Calculated properties

At the DFT (PBE) level, CoAgAl in P3m1, trigonal (at the lattice parameters of CoCuAl) shows a mean nearest-neighbour distance of 2.438 angstrom and an average distance from the Ag site to its 12 nearest neighbors of 2.661 angstrom.

Experimentally, unstrained CuAl0.5Ga0.5O2 (alloy, R-3m) has a band gap of 2.84 eV (optical absorption). According to DFT (PBEsol), Cu2GaAlO4 in P-3m1 (-1% biaxial strain in the (0001) plane) has a theoretical bandgap energy of 1.39 eV.

As measured, GeBi2Te4 (R-3m) has a volume of 29.61 Å³/atom (diffraction). At the rVV10 level, GeBi₂Te₄ in R3m, rhombohedral shows a cell volume per atom of 34.1 Å^3/atom.

At the DFT (PBEsol) level, Hf2Si2PI in P4mm (+2% uniaxial strain along [001], other dimensions held) shows a mean nearest-neighbour distance of 2.663 angstrom, a shortest center-to-vertex distance in the P coordination polyhedron of 2.648 angstrom and a distance from phosphorus to the furthest atom in its first coordination sphere of 2.648 angstrom.

At the PET-OMAD-S (machine-learned potential) level, ordered TiSi₀.₅Ge₀.₅ in Immm, orthorhombic shows a cell volume per atom of 14.8 Å^3/atom.

According to rev-vdW-DF2, ZnSnO₂ in P4mm, tetragonal has a C11 of 92.20 GPa, a C12 of 84.88 GPa, a C13 of 7.91 GPa, a C33 of 17.23 GPa and a C44 of -4.76 GPa.

According to DFT (PBE), AgCu₂Pb in F-43m, cubic (at the lattice parameters of AgCu₂Sn) has a mean nearest-neighbour distance of 2.773 angstrom and an average distance from the Pb site to its 8 nearest neighbors of 2.773 angstrom.

According to r²SCAN+D3(BJ), CuZn₂O₃ in P6₃mc, hexagonal has a theoretical bandgap energy of 0.00 eV.

At the DFT (PBEsol) level, Ag₃Cd in Pnnm, orthorhombic (-1% (100) biaxial strain) shows a cell volume per atom of 17.2 Å^3/atom.

According to SevenNet-0 (machine-learned potential), WMoIrCu in Pmm2 has a softest optical mode frequency at q = 0 (negative if unstable) of 57.96 1/cm.

At the RPBE level, Ta₃Co₃Ge₂Si in P-6, hexagonal shows an enthalpy of formation of -0.39 eV/atom.

According to GLLB-SC, Ga₅AlP₆ in P3m1, trigonal (uniaxially strained by -1% along [1-100]) has a mh* (harmonic average over directions) of 0.310 m0.

At the MACE-MPA-0 (machine-learned potential) level, FeCuPdNi in Pmm2, orthorhombic shows an enthalpy of formation of 0.01 eV/atom.

According to DFT (r2SCAN), HgP₄ in P4₁2₁2, tetragonal has an average electron effective mass of 0.25 m0.

According to DFT-LDA, In₃CuSn in Cm, monoclinic has a cell volume per atom of 22.1 Å^3/atom.

According to MS2, a 2D sheet of ordered In₀.₇₅Ga₀.₂₅Se (remark: doubtful) has an ionisation energy of 6.16 eV.